DFT results

[r2SCAN] Ti₃C₂N [Immm]: bulk modulus B = 276 GPa
[r2SCAN] CuGaMo₂O₈ (copper gallium molybdenum oxide) [C2/c]: net spin moment = 0.0 μB/atom
[r2SCAN] Ba5B4TeO14 [P4/mnc]: formation enthalpy = -2.7 eV atom⁻¹
[r2SCAN] K₇TaAs₄ (potassium tantalum arsenide) [Pmn2₁]: formation enthalpy = -0.6 eV atom⁻¹
[r²SCAN+U] rhombohedral BiFeO₃ [R3c]: volume per atom = 13 Å^3/atom [measured: volume 12.46 Å³/atom (298 K, diffraction)]
[r2SCAN] intermetallic Mn₂Sn [P6₃/mmc]: ρ_calc = 7.13 g/cm^3, energy relative to competing phases = 45 meV/atom, atomisation energy per atom = 3.25 eV atom⁻¹, N(EF) = 0.51 per eV per atom
[HSE06] La₂Co₂O₃Se₂ [I4/mmm]: calculated min. direct gap = 3.00 eV
[r2SCAN] V₄SiSb₂ [I4/mcm]: maximum magnetic moment on an individual atom = 1.49 μB, saturation magnetic polarisation Js = 0.00 T, magnitude of the spin polarization at the Fermi level = 0.00 %, energetic preference for ferromagnetism over the lowest-lying alternative ordering = -89 meV per magnetic atom
[r²SCAN+rVV10, from the elastic constants] wurtzite GaN [P6₃mc]: polycrystalline longitudinal sound velocity = 7.57 km s⁻¹, polycrystalline shear wave velocity vs = 4.30 km s⁻¹, Debye characteristic temperature from elastic data = 633 K [measured: longitudinal speed of sound 7.799 km/s (single crystal, average of measured single-crystal elastic constants), transverse speed of sound 4.444 km/s (single crystal, average of measured single-crystal elastic constants), Debye temperature 600 K (wurtzite)]
[the RPA on the volume (on r²SCAN's orbitals)] Sr₂Al₂SiO₇ [P2₁]: RPA atomic volume = 13.53 Å^3/atom
[r2SCAN] ScMn₆Ge₆ (scandium manganese germanide) [P6/mmm]: calculated band gap = 0.0 eV
[GW (G₀W₀@HSE06)] alpha-BaAlF₅, start: HSE06: calculated band gap = 12.9 eV